PET-OMat-S (machine-learned potential) predicts that TlAlF4 [I4/mcm] (-0.75% biaxial strain in the (110) plane) has an atomic volume of 14.4 Å³ per atom. Experimentally, unstrained TlAlF4 (I4/mcm) has a volume of 14.11 Å³/atom (diffraction).
GGA-PBEsol gives tetragonal GeS2 [I-42d] (-0.5% biaxial strain in the (110) plane) a lattice strain perpendicular to the (110) planes of 0.539 %.
DFT-LDA predicts that SnSi2O6 [C222] (+2% uniaxial strain along [010]) has a theoretical E_g^dir of 3.339 eV.
SCAN gives rhombohedral ordered In1.5Ga0.5O3 [R3, no. 146] ((0001) plane strained biaxially by -1.6%) a theoretical bandgap energy of 2.12 eV.
PET-OMat-S+D3(BJ) (machine-learned potential) gives hexagonal AlN [P63/mmc, no. 194] (starting prototype: NiAs) an energy relative to wurtzite of 269.6 meV atom⁻¹.
SevenNet-l3i5 (machine-learned potential) gives rhombohedral ordered Hg0.5Zn0.5Se0.5Te0.5 [R3m, no. 160] (-3% biaxial strain parallel to (10-10), zero out-of-plane strain) (remark: without LO-TO splitting) a maximum zone-center phonon frequency (no LO-TO splitting) of 181 cm⁻¹.
GGA-PBE predicts that brookite (TiO2) (uniaxial [010] strain of +3%, laterally clamped) has a mean nearest-neighbour distance of 1.897 angstrom, a smallest first-neighbour distance of oxygen of 1.877 angstrom and a largest O–ligand distance in the first coordination shell of 2.131 angstrom.
GGA-PBEsol gives rutile SnO2 (initial structure: Imma) a crystallographic density D_x of 6.850 g/cc, a mean nearest-neighbour distance of 2.066 angstrom, a lattice parameter a of 4.769 angstrom, a c lattice constant of 3.212 angstrom and a minimum pair distance r_min around Sn sites of 2.066 angstrom. Experimentally, it has a density of 6.95 g/cm³ (298 K) and a = 4.72, c = 3.16 Å (rutile type).